| formula | symmetry | measured | theory | remark | result |
|---|---|---|---|---|---|
| Fe$_3$Sn | P6$_3$/mmc, No. 194 | volume 13.98 Å³/atom (diffraction) | PET-OMat-S (machine-learned potential) | - | cell volume per atom 13.9 A^3/atom |
| Cs3AsF6 | Fm-3m | - | MS2 | doubtful: it includes the strain energy of another functional's geometry | ΔE$_f$ -2.49 eV atom⁻¹ |